CsH5I2O6F4 (P21/c): calculated and measured properties

Volume. Calculations give 13.77 Å³/atom with r²SCAN. Experiment gives 13.66 Å³/atom (296 K, diffraction).